DFT results

| formula | symmetry | system | method | remark | result | lab value |
|---|---|---|---|---|---|---|
| PbGe3 | I-42d | - | r2SCAN | - | density of states N(E) averaged over approximately EF ± 0.2 eV 0.050 states/eV per atom | - |
| hexagonal TiS | P6̄m2 | - | WC | - | density of states N(E) averaged over approximately EF ± 0.2 eV 0.207 states/eV per atom; Fermi-surface average of vF 2.140 10⁵ m/s | - |
| tetragonal VCr₂ | I4/mmm | - | PBEsol | - | density of states N(E) averaged over approximately EF ± 0.2 eV 0.495 states/eV per atom; Fermi-surface average of vF 5.653 10⁵ m/s | - |
| PdSe2 | Pnnm | - | PET-MAD-S 1.6 (machine-learned potential) | - | cell volume per atom 21 Å^3/atom | PdSe2 (Pbca): volume 21.20 Å³/atom (diffraction) |
| AuPO4 | I-4 | - | PET-MAD-S 1.6 (machine-learned potential) | - | frequency of the lowest Γ-point optical mode (negative values denote imaginary frequencies) 180.4 cm^-1; direction-averaged lattice contribution to the thermal conductivity at 300 K 24.12 W/(m·K); basal-plane (⊥ c) lattice thermal conductivity at T = 300 K 32.54 W/(m·K); κL along the c axis at 300 K 7.261 W/(m·K); average lattice thermal conductivity of the isotopically pure crystal at 300 K 24.12 W/(m·K) | - |
| InGa5P6 | P-4m2 | - | HSEsol | - | computed smallest direct gap 2.091 eV | - |
| YGa2AlAs4 | I-42m | - | r²SCAN+SOC | - | cell volume per atom 25 Å^3/atom | - |
| cubic Cs₂NaAlF₆ | - | +2% biaxial strain parallel to (001), zero out-of-plane strain | PBEsol | without LO-TO splitting | highest Γ-point phonon frequency 511 cm^-1 | - |
| hexagonal KAgSe | P6₃/mmc | - | HLE16 | - | computed smallest direct gap 1.636 eV | - |
| triclinic ZnSbSe₂S | P1̄ | - | r²SCAN+D3(BJ) | - | ρ 5.167 g/cm³; average nearest-neighbor distance ⟨dNN⟩ 2.451 Å; a 6.448 Å; unit-cell parameter b 6.505 Å; lattice constant c 7.596 Å; average of the 4 shortest interatomic distances from the Sb site 2.522 Å | - |
| Cd2Zn3S4Se | I-4m2 | - | HSE06 | - | frequency of the lowest Γ-point optical mode (negative values denote imaginary frequencies) 38.84 cm^-1 | - |
| tetragonal HfNi₂B₂ | I4/mmm | - | HSE06 | - | computed VBM–CBM gap 0.0 eV | - |
| monoclinic Zr₂PbGeS₆Se₂ | Cm | (100) in-plane biaxial strain of -0.5% | PET-MAD-S 1.6+D3(BJ) (machine-learned potential) | without LO-TO splitting | highest Γ-point phonon frequency 524 cm^-1 | - |
| orthorhombic Cu₂HgSiSe₂S₂ | Fmm2 | - | MS2 | doubtful: it includes the strain energy of another functional's geometry | mixing enthalpy with respect to I4̄2m Cu₂HgSiS₄ and I4̄2m Cu₂HgSiSe₄ 5.579 meV atom⁻¹ | - |
| orthorhombic GaAlBP₃ | Imm2 | - | LDA | - | computed VBM–CBM gap 0.7 eV | - |
| monoclinic Ga₄AlAs₂Sb₃ | Cm | - | PBEsol | - | ΔHf -0.2 eV atom⁻¹ | - |
| BaSiP2O8 | C2/m | - | BEEF-vdW | - | electron effective mass 0.51 mₑ | - |
| InTe-II | - | - | r2SCAN | without LO-TO splitting | highest Γ-point phonon frequency 82 cm^-1 | - |
| monoclinic Pb₄Zn₂Se₃Te₃ | Cm | - | r2SCAN | doubtful: it includes the strain energy of another functional's geometry | ΔHf -0.5 eV atom⁻¹ | - |
| YScO4 | Cm | -1% biaxial strain in the (010) plane | PBEsol | - | frequency of the lowest Γ-point optical mode (negative values denote imaginary frequencies) 166.2 cm^-1; average electronic part of the relative permittivity 4.600; static refractive index n(0) averaged over directions 2.145 | - |
| tetragonal B₂CSe | I4̄2d | - | AFQMC | - | cohesive energy per atom 5.532 eV atom⁻¹ | - |
| trigonal MoSiGe | P3₂12 | (0001) in-plane biaxial strain of +0.75% | r2SCAN | - | cell volume per atom 14 Å^3/atom | - |
| trigonal SrGe₂Te₃ | P3̄m1 | - | HSE06 | - | elastic stiffness coefficient c13 32.22 GPa; elastic stiffness coefficient c33 80.00 GPa; elastic stiffness coefficient c44 45.56 GPa; Poisson's ratio (Voigt–Reuss–Hill average) 0.214; longitudinal wave speed cL in a polycrystal 3.950 km s⁻¹; transverse sound velocity vt of the polycrystalline aggregate 2.384 km s⁻¹ | - |
| trigonal AuI | P3̄m1 | - | RS-DDH | - | computed smallest direct gap 1.409 eV | - |